First-principles data

| Crystal | Symmetry | System | Functional | Remark | Result | experimental value |
|---|---|---|---|---|---|---|
| (001)-oriented Ti<sub>4</sub>NiAl<sub>7</sub> surface | Immm | thickness t = 12.0 Å | PBEsol+DMFT | - | largest screened d-shell local moment in the paramagnetic phase 0.457 μ_B; maximum instantaneous local moment of a d shell 1.723 μ_B; quasiparticle mass enhancement 1/Z 1.302 | - |
| (001)-oriented TiCoP surface | Pnma | thickness t = 6.8 Å | DFT-HSE06 | doubtful: it includes the strain energy of another functional's geometry | specific surface energy 2.97 J m-2 | - |
| CoNi3Ge2Si2 | Amm2 | neutral Si vacancy (10-fold site), 32-atom cell | DFT-r2SCAN | - | average nearest-neighbor outward relaxation at the defect site 0.059 angstrom; maximum host-atom displacement Δr<sub>max</sub> 0.247 angstrom | - |
| CaSn<sub>2</sub>Bi<sub>2</sub> | Cmcm | - | DFT-HSE06 | - | DOS near E<sub>F</sub> (about ±0.4 eV) 0.332 states/eV per atom | - |
| Sr<sub>2</sub>Nb<sub>2</sub>O<sub>7</sub> | C2/m | neutral V<sub>Sr</sub> defect, 33-atom supercell | DFT-HSE06 | - | average nearest-neighbor outward relaxation at the defect site 0.093 angstrom; maximum host-atom displacement Δr<sub>max</sub> 0.394 angstrom | - |
| BaCuO<sub>2</sub> | P4/mmm | Se<sub>O</sub> defect, substitution level 1/16 | optB88-vdW | doubtful: it includes the strain energy of another functional's geometry | ΔE<sub>sub</sub> 3.64 eV | - |
| BaSrRu<sub>2</sub>Ir<sub>2</sub>O<sub>12</sub> | C2 | - | DFT-r2SCAN | doubtful | max. atomic spin moment m<sub>s</sub> 1.599 μ_B; ΔE<sub>mix</sub> vs. P312 SrRuIrO<sub>6</sub> and P312 BaRuIrO<sub>6</sub> -7.894 meV atom⁻¹ | - |
| InGa3Se3S | - | neutral Se vacancy (next to 3 Ga) in a sheet, 48-atom cell | DFT-r2SCAN | doubtful | IP 5.73 eV | - |
| (110)-oriented Pd<sub>2</sub>GeSi surface | P4mm | thickness t = 14.5 Å | DFT-PBEsol | - | specific surface energy 0.85 J m-2 | - |
| TiW<sub>4</sub> | I4/m | - | EAM (force field) | - | bulk modulus B 246 GPa | - |
| CsAgPSe3 | P21/c | neutral Se vacancy (site 2 of 3), 24-atom cell | N12-SX | - | theoretical largest energy gap near the Fermi level 2.650 eV; theoretical ε(lowest unoccupied) − ε(highest occupied) 2.650 eV | undoped CsAgPSe3 (P21/c): band gap = 2.55 eV (powder, 295 K, diffuse reflectance) |
| In<sub>2</sub>NAs | Pmc2<sub>1</sub> | neutral V<sub>In</sub> defect (site 2 of 2), 32-atom host supercell, chemical potentials taken from the elemental phases | DFT-HSE06 | doubtful: it includes the strain energy of another functional's geometry | ΔE<sub>f</sub> 3.66 eV | - |
| NbW<sub>2</sub>Mo<sub>2</sub>S<sub>10</sub> | - | neutral V<sub>S</sub> defect (next to 2 Mo and 1 W) in a sheet, 30-atom supercell | HSE12s | doubtful: this k-mesh is coarse for a metal | work function 6.03 eV | - |
| HfNiSi3 | Cmmm | (100) surface, 7.7 Å film | DFT (LDA) | - | work function 4.60 eV | - |
| Mg<sub>3</sub>Ni<sub>4</sub>P<sub>4</sub> | C2/m | neutral B<sub>i</sub> defect, 33-atom host supercell, chemical potentials taken from the elemental phases | r2SCAN+rVV10 | - | ΔE<sub>f</sub> 1.71 eV | - |
| ilmenite ZnSnO<sub>3</sub> | - | Te<sub>Zn</sub> defect, substitution level 1/8 | r2SCANh | - | theoretical largest energy gap near the Fermi level 1.919 eV; theoretical ε(lowest unoccupied) − ε(highest occupied) 1.919 eV | undoped ZnSnO3 (R-3): band gap = 3.7 eV (powder, optical absorption) |
| Pt2Au | I4/mmm | (110) surface, 4.0 Å film | HSEsol | - | DOS near E<sub>F</sub> (about ±0.2 eV) 0.970 states/eV per atom | - |
| L12 Au<sub>3</sub>Cu | - | W<sub>Au</sub> defect, substitution level 1/24 | DFT-PBEsol | - | DOS near E<sub>F</sub> (about ±0.4 eV) 0.417 states/eV per atom | - |
| Ga<sub>6</sub>N<sub>2</sub>PAs<sub>3</sub> | P1 | neutral O<sub>i</sub> defect, 24-atom supercell | DFT-HSE06 | - | DOS near E<sub>F</sub> (about ±0.4 eV) 0.029 states/eV per atom | - |
| AgInGa<sub>4</sub>Te<sub>8</sub> | C2 | Cd<sub>Ga</sub> defect (site 2 of 3), 12.5% Cd substitution | DFT-r2SCAN | - | a-axis length 8.782 angstrom; cell length b 12.00 angstrom; cell parameter along the c axis 8.693 angstrom; average distance from the impurity site to the 4 nearest atoms 2.810 angstrom; volume change per atom 0.887 % | - |
| (101)-oriented VCo<sub>4</sub>Al<sub>5</sub> surface | P4/mmm | thickness t = 5.5 Å | DFT-PBEsol | - | net magnetization 0.29 μB/atom | - |
| CaSnO<sub>3</sub> | P2<sub>1</sub>/c | neutral V<sub>O</sub> defect (next to 2 Ca and 2 Sn), 40-atom supercell | DFT-PBEsol | - | average nearest-neighbor outward relaxation at the defect site 0.002 angstrom; maximum host-atom displacement Δr<sub>max</sub> 0.193 angstrom | - |
| SrAg5Se4 | Immm | - | DFT (LDA) | - | DOS near E<sub>F</sub> (about ±0.2 eV) 0.455 states/eV per atom | - |
| Sr<sub>2</sub>Te<sub>5</sub>Se | Cmm2 | - | AM05 | - | orientationally averaged effective hole mass (harmonic average) 0.589 m_e; ΔE<sub>mix</sub> vs. P-421m SrTe<sub>3</sub> and P-421m SrSe<sub>3</sub> 41.17 meV atom⁻¹ | - |
| Hf4GeSi | I422 | neutral Ge vacancy, 24-atom cell | DFT-PBEsol | - | DOS near E<sub>F</sub> (about ±0.4 eV) 0.559 states/eV per atom | - |
| (11-20)-oriented MgCd<sub>3</sub>Se<sub>3</sub>Te surface | P3m1 | thickness t = 4.4 Å | DFT-r2SCAN | - | IP 6.14 eV | - |
| TiWCN | P3 | Nb<sub>Ti</sub> defect (site 3 of 3), substitution level 1/9 | DFT-HSE06 | - | ΔE<sub>sub</sub> 0.03 eV | - |
| PtAg3 | C2/m | (010) surface, 7.1 Å film | BEEF-vdW | doubtful: it includes the strain energy of another functional's geometry | specific surface energy 1.03 J m-2 | - |
| Pt4Sn | I4/m | (101) surface, 10.2 Å film | vdW-DF2 | - | DOS near E<sub>F</sub> (about ±0.2 eV) 0.888 states/eV per atom | - |
| (11-20)-oriented TaFeGe surface | P6<sub>3</sub>mc | thickness t = 4.1 Å | PET-OMat-S (machine-learned potential) | - | specific surface energy 1.69 J m-2 | - |
| Co3PtNi3 | P63/m | (0001) surface, 6.1 Å film | MACE-MPA-0 (machine-learned potential) | - | specific surface energy 1.92 J m-2 | - |
| ScCd<sub>3</sub>InO<sub>6</sub> | R3m | Pb<sub>In</sub> defect, substitution level 1/4 | DFT-HSE06 | doubtful: it includes the strain energy of another functional's geometry | ΔE<sub>sub</sub> 1.97 eV | - |